Formula  Space group  Case  Theory  Remark  Result  experiment
ordered SnS0.75Se0.25  C2/m  -  GGA-PBEsol  -  atomic volume 24.3 A^3/atom  -
MgIn2SnN4  I-42m  -  r²SCAN+D3(BJ)-ATM  -  atomic volume 14.7 A^3/atom  -
1T-NbTe2  P-3m1  at 2 GPa  PBEsol+DMFT  -  highest long-lived on-site d-electron moment in the paramagnetic (PM) phase 0.164 μB; largest unscreened (instantaneous) d-shell local moment 1.769 μB; quasi-particle mass in units of the bare band mass 1.125  -
Ba3Sc2S6  I4/mmm  -  r²SCAN  -  heat of formation -2.37 eV per atom  -
InS  Pnnm  -  r²SCAN  -  lowest optical-branch frequency at the BZ center (negative for an imaginary mode) 41.43 cm^-1; lattice thermal conductivity (κxx + κyy + κzz)/3 at 300 K 6.261 W m⁻¹ K⁻¹; isotropic average of the lattice thermal conductivity tensor at 300 K in the absence of isotopic disorder 6.276 W m⁻¹ K⁻¹  -
Ta2V3Mn  R-3m  -  LDA  -  atomic volume 13.8 A^3/atom  -
L12-ordered Au3Cu  -  -3% [111] uniaxial strain  GGA-PBEsol  without LO-TO splitting  maximum zone-center phonon frequency (no LO-TO splitting) 176 cm^-1  -
MoSTe  C2/m  -  r²SCAN+rVV10  without LO-TO splitting  maximum zone-center phonon frequency (no LO-TO splitting) 367 cm^-1  -
vanadium(III) sulfide  R-3c  at p = 6 GPa  r²SCAN  -  atomic volume 14.9 A^3/atom  -
HfMoInN  P-3m1  -  r²SCAN+D3(BJ)-ATM  -  calculated energy gap 0.00 eV  -
Pb2MgSnTe4  R3m  -  HSE  -  atomic volume 31.9 A^3/atom  -
RbClF  I4/mmm  -  HSE  -  density ρ 3.011 g/cm³; average nearest-neighbor distance 2.430 angstrom; unit-cell parameter a 4.022 angstrom; lattice parameter c 19.08 angstrom; mean bond length between the Cl site and its 2 nearest neighbours 2.255 angstrom  -
Bi2Se3  P21/m  -4.5% biaxial strain in the (100) plane, other dimensions held  BLYP  -  E(ε) − E(0) 28.51 meV atom⁻¹; mean in-plane stress (negative in compression) -3.000 GPa  -
La4Pt  P2/m  -  GGA-PBEsol  -  heat of formation -0.34 eV per atom  -
AlB2-type manganese diboride  -  [0001], [11-20] shear strain component = +3.38%  HSE  -  electronic density of states near the Fermi level (within about 0.4 eV) 0.086 states/eV per atom; max. Γ phonon freq. (computed cell) 926.1 cm^-1; E(ε) − E(0) 3.346 meV atom⁻¹; τ 3.854 GPa  -
Ag2AuTlTiTe4  P-42m  -  MACE-MPA-0 (machine-learned potential)  -  c11 30.37 GPa; c12 26.48 GPa; c13 24.43 GPa; c33 33.84 GPa; c44 -5.77 GPa  -
NbTi5C6  P-3m1  -  r²SCAN  -  electronic density of states near the Fermi level (within about 0.4 eV) 0.202 states/eV per atom  -
Ge6SSe3Te2  Pmm2  -  GGA-PBEsol  -  atomic volume 23.0 A^3/atom  -
Ta2Ni2Ga  Cmmm  -  GGA-PBEsol  -  calculated energy gap 0.00 eV  -
RbBeAs  P-6m2  -  HSE  -  bulk modulus 40 GPa  -
AgHg2GaSe2S2  Cm  -  PET-MAD-S 1.6 (machine-learned potential)  -  heat of formation -0.36 eV per atom  -
NaHF2  Pnnm  -  LDA  -  atomic volume 10.3 A^3/atom  NaHF2 (R-3m): volume 11.98 Å³/atom (diffraction)
ordered In0.75Ga0.25As0.75Sb0.25  Pm  -1.5% [001] uniaxial strain  GGA-PBEsol  doubtful: differences from other cells or methods may come from unequal k-meshes, smearings or other settings  lowest optical-branch frequency at the BZ center (negative for an imaginary mode) 30.79 cm^-1  -
MgBeGe2P4  I-4  +2% biaxial strain in the (110) plane, other dimensions held  r²SCAN  without LO-TO splitting  maximum zone-center phonon frequency (no LO-TO splitting) 489 cm^-1  -